Simulation summary

[GGA-PBEsol] ordered Sc0.5Al0.5N [No. 115] (remark: without LO-TO splitting): top optical phonon = 653 cm-1
[r2SCAN meta-GGA] ScPtAs [No. 216] (remark: without LO-TO splitting): top optical phonon = 245 cm-1
[GGA-PBEsol] ordered In0.75Al0.25As [No. 160], +2.4% uniaxial strain along [11-20] (remark: without LO-TO splitting): top optical phonon = 348 cm-1
[HSE06 hybrid DFT] TiBiS2 [No. 187], +5.4% shear strain between [11-20] and [0001] (remark: without LO-TO splitting): top optical phonon = 408 cm-1
[GGA-PBEsol] Sr2PtAl [No. 160], +2% uniaxial strain along [11-20], other dimensions held (remark: without LO-TO splitting): top optical phonon = 292 cm-1
[r2SCAN meta-GGA] VTl2F4 [I4/mmm] (remark: without LO-TO splitting): top optical phonon = 462 cm-1
[DFT-LDA] carbon disulfide [No. 167] (remark: without LO-TO splitting): top optical phonon = 1562 cm-1; vs experiment: CS2 (Cmce): highest zone-centre phonon = 1530 cm⁻¹ (ATR infrared)
[HSE06 hybrid DFT] MgZrIrCu [No. 216] (remark: without LO-TO splitting): top optical phonon = 288 cm-1
[SevenNet-l3i5 (machine-learned potential)] ZrTiV2N4 [No. 47] (remark: without LO-TO splitting): top optical phonon = 547 cm-1
[HSE06 hybrid DFT] VGa [No. 63] (remark: without LO-TO splitting): top optical phonon = 328 cm-1
[r2SCAN+D3(BJ)] Te2O3F2 [P-1], +2% biaxial strain in the (001) plane (remark: without LO-TO splitting): top optical phonon = 740 cm-1
[PET-OMat-S (machine-learned potential)] RuWP2 [No. 194] (remark: without LO-TO splitting): top optical phonon = 387 cm-1
[HSE06 hybrid DFT] dicobalt carbide [No. 58], +1.2% uniaxial strain along [100] (remark: without LO-TO splitting): top optical phonon = 666 cm-1
[r2SCAN+D4] SrCaNBr [No. 186], on the lattice of SrCaNI (remark: without LO-TO splitting): top optical phonon = 438 cm-1
[GGA-PBEsol] strontium stannate [No. 74], +2.25% shear strain between [010] and [100] (remark: without LO-TO splitting): top optical phonon = 729 cm-1
[GGA-PBEsol] calcite CaCO3 [R-3c], at 4 GPa (remark: without LO-TO splitting): top optical phonon = 1456 cm-1; vs experiment: CaCO3 (calcite, R-3c): highest zone-centre phonon = 1440 cm⁻¹ (powder, film, micro-Raman)
[HISS] CsKCaBrI3 [No. 44] (remark: without LO-TO splitting): top optical phonon = 221 cm-1
[PET-OMAD-S (machine-learned potential)] ScMg2Sb [No. 123] (remark: without LO-TO splitting): top optical phonon = 272 cm-1
[r2SCAN meta-GGA] KIrS2 [R3m], +3% uniaxial strain along [0001] (remark: without LO-TO splitting): top optical phonon = 344 cm-1
[HSE06+D3] ZrTiBr8 [P2], on the lattice of HfZrBr8 (remark: without LO-TO splitting): top optical phonon = 344 cm-1
[r2SCAN meta-GGA] Cs2PbBr4 [No. 12], +1% biaxial strain in the (010) plane (remark: without LO-TO splitting): top optical phonon = 123 cm-1
[GGA-PBEsol] BaMgCu2P2 [No. 164], -1% biaxial strain in the (11-20) plane (remark: without LO-TO splitting): top optical phonon = 292 cm-1
[PET-OMAD-S (machine-learned potential)] HgGePAs [No. 24] (remark: without LO-TO splitting): top optical phonon = 343 cm-1
[HSE06 hybrid DFT] Lu3AgO6 [No. 2] (remark: without LO-TO splitting): top optical phonon = 638 cm-1